DFT results

Crystal, Space group, Case, Method, Remark, Result, measured
BeTa3B5, No. 155, -, DFT (r2SCAN), -, density 11.98 g/cm³; energy above competing phases 19 meV/atom; cohesive energy 7.24 eV/atom; states at Fermi level 0.20 per eV per atom, -
enargite-type copper selenophosphate, -, -, DD-r2SCANH with spin-orbit coupling, -, excess of the least direct gap over the band gap by DD-r2SCANH 0.00 eV, -
ZrCo2Ge, No. 62, -, DFT (r2SCAN), -, formation energy -0.35 eV per atom, -
TaMo2N4, Pmma, -, DFT (r2SCAN), -, formation energy -0.75 eV per atom, -
InNHF, No. 4, start: r²SCAN, GW (G0W0@r2SCAN), -, theoretical band gap 3.55 eV, -
ZrHf2Ge3Sb2Te, No. 62, -, r2SCAN+rVV10, -, density 9.12 g/cm³; energy above competing phases 51 meV/atom; cohesive energy 5.03 eV/atom; states at Fermi level 0.30 per eV per atom, -
Al7MgAg8O16, No. 166, -, DFT (r2SCAN), -, bulk modulus 169 GPa, -
Ag6AuSc5Se12O48, No. 12, -, DFT (r2SCAN), -, volume 14.7 Å³ per atom, -
AlPH4Cl4, Pnma, -, r2SCAN+rVV10, -, density 1.80 g/cm³; cohesive energy 3.16 eV/atom, -
silver aluminum ditelluride(1 1 0), No. 122, slab: large, the study of adsorption in HSE06 (starting from r2SCAN+rVV10's structures), -, adsorption energy of CO by HSE06 -0.40 eV, -
Bi2Sr4O, No. 107, -, r2SCAN+rVV10, -, elongation of the equilibrium shape 1; mean surface energy of the equilibrium shape 0.66 J/m², -
CrTa4Si3, No. 140, -, DFT (r2SCAN), -, magnetic moment 0.00 μB per atom, -
ScSi, I41/amd, -, DFT (r2SCAN), -, mean energy of a set of vacancies 1.87 eV, -
Rb4NaVWO4F8, Pmm2, (111) surface, r2SCAN+rVV10, -, surface energy 0.38 J/m², -
PbGa3ZnNi4(0 0 1), No. 129, treated as non-magnetic, DFT (PBEsol), -, surface energy 0.42 J/m², -
AlLi3GeO5, No. 33, -, DFT (r2SCAN), -, formation energy -2.47 eV per atom, -
PdSnIrSbS2, Pca21, -, r2SCAN+rVV10, -, shear modulus 74 GPa; Young's modulus 186 GPa, -
Ge3AsTe4, No. 166, -, r2SCAN+D4, -, magnetic moment 0.00 μB per atom, -
ZnAg15SiP15N32, No. 82, -, DFT (PBEsol), -, magnetic moment 0.00 μB per atom, -
Al3Co5, No. 139, -, DFT (r2SCAN), -, magnetic moment 0.75 μB per atom, -
Ru2CaO6(0001), No. 162, -, "HSE06, as a correction to r2SCAN+rVV10", about 0.4 eV less on a face of like energy, ionisation energy by HSE06 7.70 eV; electron affinity by HSE06 at the most stable face 5.35 eV, -
GaPtCoSc, No. 216, -, DFT (r2SCAN), -, formation energy -0.78 eV per atom, -
CaCuI, P-3m1, -, DFT (r2SCAN), -, bulk modulus 16 GPa, -
CaLaCu4, P6/mmm, -, DFT (r2SCAN), -, magnetic moment 0.00 μB per atom, -
BeSr2O3, No. 64, -, r2SCAN+rVV10, -, density 4.91 g/cm³; energy above competing phases 7 meV/atom; cohesive energy 5.75 eV/atom, -
Cd4OTe3, I-42m, -, hybrid DFT (HSE06), -, theoretical band gap 0.75 eV, -
NiThLaN, No. 63, -, DFT-LDA, -, density 10.02 g/cm³; states at Fermi level 0.76 per eV per atom, -
SnCsP3, No. 166, -, vdW-DF-cx, -, density 3.74 g/cm³; energy above competing phases 30 meV/atom, -
Sn4AgNi17Se4, No. 99, -, DFT (r2SCAN), -, density 8.64 g/cm³; energy above competing phases 39 meV/atom; cohesive energy 4.22 eV/atom; states at Fermi level 0.46 per eV per atom, -
SnAl7Cu24(1 1 0), No. 225, -, DFT (r2SCAN), -, surface energy 1.48 J/m², -
V3Al3O8, No. 160, neutral Va_{O}, DFT (r2SCAN), -, change of the net moment by a vacancy 0.27 μB, -
lithium metagallate, No. 33, -, r2SCAN+rVV10, -, volume 10.6 Å³ per atom, volume 10.75 Å³/atom (diffraction)